First-principles data

According to PBEsol, the (11-20) facet of ferroelectric NbLiO3 (R3c) (7.7 Å thick layer) has an EA of 4.30 eV. In experiments on NbLiO3 (R3c), the electron affinity is 1.5 eV.
According to PBE, the (010) facet of orthorhombic PdPtGeSi (Pmc21) (6.2 Å thick layer) has a near-Fermi-level density of states (DOS, window half-width ≈ 0.2 eV) of 0.519 states/eV per atom.
According to revPBE+D3(BJ), the (100) facet of tetragonal Ag2KAsO4 (I-42m) (8.8 Å thick layer) (remark: doubtful: it includes the strain energy of another functional's geometry) has a surface energy of 0.65 J/m^2.
According to PBEsol, monoclinic GaAlIn2O6 (Cm) (remark: doubtful) has an orientationally averaged effective hole mass (harmonic average) of 8.739 mₑ.
At the SCAN level, the (11-20) facet of trigonal ZnCdMg2O4 (P3m1) (5.1 Å thick layer) shows an EA of 3.84 eV.
At the PBEsol level, monoclinic CoFeSi4 (C2/m) shows a mean atomic volume of 12.6 Å³ per atom.
According to rigid-ion Morse (force field), K2NiF4-type SnBa2O4 has a mean atomic volume of 16.4 Å³ per atom. Experiment gives it a volume of 16.17 Å³/atom (diffraction).
At the LDA level, Bi_Si (next to 4 Pd, 2 Pt and 2 Si) in orthorhombic PdPtSi2 (Pmc21) (on 1 of 16 sublattice sites) shows a near-Fermi-level density of states (DOS, window half-width ≈ 0.4 eV) of 0.278 states/eV per atom.
According to PBE, Cd_Re in FeSi-type ReSi (on 1 of 16 sublattice sites) (remark: doubtful: it includes the strain energy of another functional's geometry) has a substitutional energy of 2.32 eV.
At the r2SCAN level, trigonal ordered GaAs0.5Sb0.5 (P3m1) shows a near-Fermi-level density of states (DOS, window half-width ≈ 0.4 eV) of 0.031 states/eV per atom.
At the PBEsol level, the (110) surface of Li2LuIn (Fm-3m) (9.6 Å film) shows a theoretical E_g of 0.00 eV.
According to PBE, monoclinic NbAl3Hf2C6 (C2) has a mass per unit volume of 7.489 g/cm3, a mean distance to the closest neighbouring atom of 2.199 angstrom, an a of 5.502 angstrom, a b of 9.416 angstrom, a c-axis lattice parameter of 5.481 angstrom and a β (conventional cell) of 109.7 degrees.
At the PBE0@PBE level, a (10-10) thin film of GaN (approximately 8 Å thick, with In on the outermost Ga sites) shows an EA of 3.99 eV.
According to PBE, B_C (next to 2 Hf and 4 Ta) in cubic Ta3HfC4 (Pm-3m) (on 1 of 16 sublattice sites) (remark: doubtful) has a near-Fermi-level density of states (DOS, window half-width ≈ 0.4 eV) of 0.302 states/eV per atom.
According to PBEsol+D3(BJ), monoclinic Cd2P3I (C2/c) (remark: doubtful: the k-points may have missed a band edge, or a crossing of bands) has a theoretical E_g of 1.00 eV. As measured, it has a band gap of 1.74 eV (powder).
At the PET-OMat-S+D3(BJ) (machine-learned potential) level, a sheet of WSeTe (P-3m1) (3 layers) shows a cleavage energy E_cl of 0.65 J/m^2.